tetragonal CHN, at 1 GPa / HISS / calculated smallest direct gap: 9.275 eV
Be<sub>2</sub>Cd<sub>3</sub>Se<sub>4</sub>Te (R3m) / MN12-SX / calculated smallest direct gap: 0.943 eV
AgCuSbO<sub>3</sub> (Pc), at 5 GPa / SG4 / calculated smallest direct gap: 1.335 eV
Zn<sub>6</sub>S<sub>2</sub>Te<sub>3</sub>Se (P1), at 4 GPa / GLLB-SC / calculated smallest direct gap: 2.274 eV
CTe<sub>2</sub> (Pbcn), -1.6% biaxial strain in the (001) plane / GW (G0W0@r²SCAN) / calculated smallest direct gap: 2.173 eV
TiCu<sub>2</sub>BaS<sub>4</sub> (I222), at 4.5 GPa / HSE06 / calculated smallest direct gap: 1.335 eV / hole mass (harmonic mean over directions): 0.394 m_e
filled β-cristobalite-type TaCsN<sub>2</sub> / r²SCAN0 / calculated smallest direct gap: 4.057 eV / median energy of the optical transitions: 7.854 eV; vs lab value: band gap 2.2 eV (powder, diffuse reflectance)
CdCsAs<sub>3</sub>O<sub>6</sub> (R3) / HSE06@PBE / calculated smallest direct gap: 3.954 eV